Simulation summary

When MgGeN2 [R3m] is calculated with DFT-PBE (remark: doubtful: it includes the strain energy of another functional's geometry), the ΔH_f is -0.33 eV/atom.
We ran PET-OMat-S (machine-learned potential) on LiCu2P2 [I4/mmm] (uniaxial strain ε = +2.4% along [001]) and found that its strain-induced change in total energy is 4.179 meV/atom and its σ_uniaxial (tensile > 0) is 3.839 GPa.
We ran DFT-PBEsol on a nanosheet of ZrNBr and found that its computed E_g^dir is 1.983 eV.
We ran PBE+U on ordered CuAl0.5Ga0.5O2 [P-3m1] and found that its single-crystal elastic constant C33 is 466.1 GPa, its single-crystal elastic constant C44 is 27.56 GPa, its Poisson's ratio (Hill) is 0.321, its longitudinal sound velocity v_l (polycrystalline) is 6.562 km/s, its isotropic aggregate V_S is 3.369 km/s and its θ_D from the mean sound velocity is 507.0 K.
When Ti4HfCN4 [R3m] is calculated with PET-OMat-S (machine-learned potential), the single-crystal elastic constant C44 is 171.4 GPa.
We ran DFT-PBE on ordered Ge0.5Si2.5N4 [I-4] ((001) in-plane biaxial strain of +1.6%) and found that its cell length a is 6.641 Å, its lattice parameter c is 6.476 Å, its volumetric mass density is 3.781 g/cm3, its average nearest-neighbor distance is 1.768 Å, its shortest N nearest-neighbour distance is 1.751 Å and its maximum distance from N to its first-shell neighbors is 1.856 Å.
When Fe2Co3Pt3 [P4mm] (constrained to the Fe2Co3Ni3 lattice) is calculated with DFT-PBEsol, the average nearest-neighbor distance is 2.371 Å and the mean distance between the platinum site and the 12 closest atoms is 2.526 Å.
We ran DFT-PBEsol on Pb3ZrHf2O9 [Pmm2] (remark: without LO-TO splitting) and found that its top zone-centre optical mode is 724 cm^-1.
When Hg2ZnTe3 [Imm2] (uniaxial strain ε = -2.25% along [100]) is calculated with DFT-PBE, the volume is 33.9 A^3/atom.
We ran optB86b-vdW on Fe3TlSe3 [P63/m] (AFM, alternating (0001) planes) and found that its magnetic moment per atom is 0.00 μB/atom.
We ran DFT-PBE on wurtzite GaP (uniaxial strain ε = +1.2% along [11-20]) and found that its strain-induced change in total energy is 1.217 meV/atom and its σ_uniaxial (tensile > 0) is 1.553 GPa.
When ordered W0.5Mo0.5Se2 [P-6m2] ((0001) in-plane biaxial strain of -1.5%) is calculated with PBE0, the computed E_g^dir is 2.769 eV. Experimentally, unstrained W0.5Mo0.5Se2 (alloy, P63/mmc) has a smallest direct gap of 1.6 eV (80 K, reflectance).